First-principles data

potassium hydride (KH) (Fm-3m) by revTPSS -> volume per atom 22.7 Å^3/atom; vs experiment: volume = 23.15 Å³/atom (diffraction)
Zr5Sn3 (P6_3/mcm) by PBE -> volume per atom 22.9 Å^3/atom
CsYCdSe3 (Cmcm) by rVV10 -> volume per atom 31.9 Å^3/atom; vs experiment: volume = 30.91 Å³/atom (153 K, diffraction)
Sr2PbO4-type cadmium stannate by B3LYP -> volume per atom 13.1 Å^3/atom; vs experiment: volume = 12.51 Å³/atom (diffraction)
tellurium tetraiodide (TeI4) (I4_1/amd) by vdW-DF2 -> volume per atom 47.7 Å^3/atom
copper(I) fluoride (CuF) (F-43m) by vdW-DF2 -> volume per atom 15.5 Å^3/atom
pyrite-type osmium disulfide by r²SCAN-L -> volume per atom 15.2 Å^3/atom; vs experiment: volume = 14.79 Å³/atom (diffraction)
bismuth zinc oxyborate (Bi2ZnB2O7) (Pba2) by LAK -> volume per atom 12.6 Å^3/atom; vs experiment: volume = 12.13 Å³/atom (293 K, diffraction)